When β-Cu2V2O7 (C2/c) is calculated with DFT (r2SCAN), the largest sphere-integrated spin magnetisation is 0.66 μB and the energy by which the best altermagnetic configuration is favored over the best non-altermagnetic one is -9.3 meV per magnetic atom. In the lab, Cu2V2O7 (Fdd2) shows an ordered moment of 0.84 μB (for Cu, 5 K, neutron powder diffraction).